MnDySb2 (P4/nmm, no. 129)
functional: PBEsol
density: 8.515 g/cm³
mean distance to the nearest neighbour: 2.874 Å
lattice constant a: 4.256 Å
lattice constant c: 9.927 Å
mean distance from the Dy site to its 12 nearest neighbours: 3.233 Å

Sn2AuPdNi2 (P4/nmm, no. 129)
functional: r²SCAN
density: 10.95 g/cm³
mean distance to the nearest neighbour: 2.659 Å
lattice constant a: 3.972 Å
lattice constant c: 12.65 Å
mean distance from the Ni site to its 12 nearest neighbours: 2.724 Å

MgAg2SiTe4 (I-4, no. 82)
functional: r²SCAN
mean electron mass: 0.15 electron masses

Ta4SnC2Te (P-6m2)
functional: PET-MAD-S 1.6 (machine-learned potential)
lowest optical phonon at the zone centre (negative if imaginary): 51.18 cm⁻¹

HgPt6Fe (P4/mmm, no. 123)
functional: rSCAN
net moment: 0.61 μB per atom

PuGe2 (P6/mmm, no. 191)
functional: rMS-RPBEl
remark: not the ground state
energy of formation: -0.45 eV per atom

alpha-tin(II) sulfide
functional: PBEsol
remark: doubtful: it relaxed to a cell whose proportions differ from the given one's by over 8%
volume: 23.5 Å³ per atom
experimental value: volume 24.31 Å³/atom (diffraction)

C15 uranium dialuminide, +1.6% uniaxial strain along [001]
functional: PBEsol
net moment: 0.79 μB per atom